First-principles data

formula	symmetry	system	theory	remark	result	experiment
BAlN₂	#29	biaxial ε∥ = +1.5%, (001) plane	PET-OMAD-S (machine-learned potential)	-	strain energy 6.026 meV/atom; average in-plane stress (tensile positive) 8.010 GPa	-
BaAg2As2	I4/mmm	-	SevenNet-0 (machine-learned potential)	-	mean atomic volume 24 Å3/atom	volume 23.02 Å³/atom (295 K, diffraction)
H₄GeNBr₃	#146	-	rev-vdW-DF2	doubtful: it relaxed to a cell whose proportions differ from the given one's by over 8%	lowest optical phonon frequency at Γ (imaginary shown as negative) 46.22 cm^-1; photon energy at which the absorption coefficient reaches 10 μm⁻¹ 2.018 eV; reflectance at 589 nm 25.11 %; index of refraction n for 589 nm light 2.846; Im(ñ) at 589 nm 0.639; index of refraction n for 193 nm light 1.748	-
Sb2STe2	P2/m	-1% uniaxial strain along [010]	HSE06+D3	-	maximum first-shell Sb–neighbour separation r_max 3.205 angstrom; mean ε_trans 0.281 %	-
Mn₄Fe₂PbSi	#115	-	DFT-PBEsol	doubtful	electronic DOS in a window of about ±0.2 eV centered on the Fermi energy 0.639 states/eV per atom; electron spin polarization in an energy window around EF 69.72 %; maximum spin magnetic moment on a single atom 2.940 μ_B	-
Ni₂CoAl₃	#65	-	DFT-PBEsol	-	electronic DOS in a window of about ±0.2 eV centered on the Fermi energy 0.581 states/eV per atom	-
Ba₂MnP₂O₈	#12	(001)-plane biaxial strain: +1.6%, cell clamped out of plane	GAM	-	maximum spin magnetic moment on a single atom 4.548 μ_B	-
Np₂Rh₂Sn	#127	-	DFT-HSE06	-	calculated energy gap 0.0 eV	-
Ti₃MoCu₃	#160	-	EAM (force field)	-	elastic constant C44 34.31 GPa; ν_VRH 0.368; longitudinal acoustic velocity (polycrystalline average) 4.798 km s⁻¹; shear sound speed (polycrystalline) 2.191 km s⁻¹; Debye temperature from elastic wave velocities 294.6 K	-
LiBa₂O₆Br	#225	-	DFT-PBEsol	-	lowest optical phonon frequency at Γ (imaginary shown as negative) 125.2 cm^-1; linear birefringence (e-ray index minus o-ray index) 0.000	-
Ag5BiO5	C2/m	-	DFT-PBEsol	-	electronic DOS in a window of about ±0.4 eV centered on the Fermi energy 0.333 states/eV per atom	-
NaSrPbNbO6	F-43m	-	DFT-PBEsol	doubtful	directionally averaged hole effective mass (harmonic mean) 1.497 m_0	-
ZnS	#63	-	rev-vdW-DF2	doubtful: the gap is so narrow that the bands may be inverted	directionally averaged hole effective mass (harmonic mean) 0.423 m_0	ZnS (phase not stated): hole mass 0.58 m_e (300 K, zincblende and wurtzite not distinguished)
BaAg₂GeS₃Se	#4	biaxial ε∥ = -1%, (100) plane	DFT-HSE06	-	unit cell dimension a 7.250 angstrom; unit-cell parameter b 6.739 angstrom; c lattice constant 8.100 angstrom; theoretical density 5.042 g/cm³; average nearest-neighbor distance 2.423 angstrom; minimum distance from Se to its nearest neighbors 2.352 angstrom	-
InGaTe2	I222	at 1 GPa	DFT-HSE06	-	calculated energy gap 0.3 eV	-
Sc₂ZnSb₄	#115	(001)-plane biaxial strain: +1.6%, cell clamped out of plane	vdW-DF2	doubtful	strain energy 5.047 meV/atom	-
ordered Al₀.₅Ga₀.₅	#166	-	GW (G₀W₀@PBE)	-	calculated energy gap 0.0 eV	-
ordered Mg₀.₄Hg₀.₆S	#119	-	DFT-r2SCAN	-	mean atomic volume 25 Å3/atom	-
IrAuS₄	#10	(001)-plane biaxial strain: +2.25%, cell clamped out of plane	MACE-MPA-0 (machine-learned potential)	-	strain energy 10.23 meV/atom; average in-plane stress (tensile positive) 3.511 GPa	-
Ru₂Ni₃Al₃Si₂	#38	biaxial ε∥ = +3%, (001) plane	DFT-PBEsol	-	electronic DOS in a window of about ±0.2 eV centered on the Fermi energy 0.354 states/eV per atom; strain energy 24.03 meV/atom; average in-plane stress (tensile positive) 10.04 GPa	-
ordered Hf₀.₅Zr₀.₅IrCoTl	#115	-	MGGAC	-	magnetic moment per atom 0.3 μB/atom	-
ordered NiGe₀.₅Si₀.₅	#129	biaxial ε∥ = -1.5%, (001) plane	PET-OMat-S (machine-learned potential)	-	strain energy 4.149 meV/atom; average in-plane stress (tensile positive) -3.630 GPa	-
Hf8Co4As3P	Cm	-	DFT-r2SCAN	-	⟨d⟩ from the Co site to its 9 NNs 2.649 angstrom	-
Cs2NaSbClF5	I4mm	-	PET-OMat-S+D3(BJ) (machine-learned potential)	-	incompressibility 29 GPa	-